First-principles data

Q: What does PBEsol+D3(BJ)-ATM give for Al2Se5 in I4/m (-1% biaxial strain in the (001) plane) (remark: without LO-TO splitting)?
A: The highest phonon wavenumber at q = 0 (without LO–TO splitting) is 405 1/cm.

Task: estimate the r2SCAN result for PbN3Cl in P2_1/m (+0.8% [001] uniaxial strain) (remark: without LO-TO splitting).
Answer: highest phonon wavenumber at q = 0 (without LO–TO splitting) 2098 1/cm

Task: estimate the r2SCAN result for In2Al3As2Sb3 in R3m (on the lattice of In2Ga3As2Sb3) (remark: without LO-TO splitting).
Answer: highest phonon wavenumber at q = 0 (without LO–TO splitting) 355 1/cm

Q: What does HSE06 give for Cs2AgPbF6 in Fm-3m (remark: without LO-TO splitting)?
A: The highest phonon wavenumber at q = 0 (without LO–TO splitting) is 307 1/cm.

Task: estimate the r2SCAN result for Cs2Ge2O3 in R-3m (remark: without LO-TO splitting).
Answer: highest phonon wavenumber at q = 0 (without LO–TO splitting) 642 1/cm

Q: What does r2SCAN give for Li3BiSe3S in Cm (remark: without LO-TO splitting)?
A: The highest phonon wavenumber at q = 0 (without LO–TO splitting) is 391 1/cm.

Task: estimate the PET-OMat-S+D3(BJ) (machine-learned potential) result for Cu2TeI6 in R-3 (remark: without LO-TO splitting).
Answer: highest phonon wavenumber at q = 0 (without LO–TO splitting) 181 1/cm

Task: estimate the PBEsol result for TaCu in P4/nmm (remark: without LO-TO splitting).
Answer: highest phonon wavenumber at q = 0 (without LO–TO splitting) 205 1/cm

Task: estimate the rVV10 result for tetradymite-type Sb2SeTe2 in R-3m (remark: without LO-TO splitting).
Answer: highest phonon wavenumber at q = 0 (without LO–TO splitting) 168 1/cm
In the lab, it shows a highest zone-centre phonon of 168 cm⁻¹ (rhombohedral tetradymite-type, 300 K, polarised micro-Raman).

Task: estimate the r2SCAN result for LaPdMnGe2 in I-4m2 (at 5 GPa) (remark: without LO-TO splitting).
Answer: highest phonon wavenumber at q = 0 (without LO–TO splitting) 240 1/cm

Task: estimate the PBEsol result for LiBa2AgP2 in P-6m2 (remark: without LO-TO splitting).
Answer: highest phonon wavenumber at q = 0 (without LO–TO splitting) 364 1/cm

Task: estimate the PBEsol result for Zr2RuAl3 in R-3m (remark: without LO-TO splitting).
Answer: highest phonon wavenumber at q = 0 (without LO–TO splitting) 465 1/cm

Task: estimate the PET-MAD-S 1.6 (machine-learned potential) result for Sr2AgO2Cl in R-3m (remark: without LO-TO splitting).
Answer: highest phonon wavenumber at q = 0 (without LO–TO splitting) 541 1/cm

Task: estimate the PBEsol result for CsZnBiF6 in P312 (-1% (10-10) biaxial strain) (remark: without LO-TO splitting).
Answer: highest phonon wavenumber at q = 0 (without LO–TO splitting) 428 1/cm

Q: What does PBEsol give for HfNb2Si2C5 in P3m1 (remark: without LO-TO splitting)?
A: The highest phonon wavenumber at q = 0 (without LO–TO splitting) is 770 1/cm.

Task: estimate the PBEsol result for V4PdZn in P4/mmm (remark: without LO-TO splitting).
Answer: highest phonon wavenumber at q = 0 (without LO–TO splitting) 312 1/cm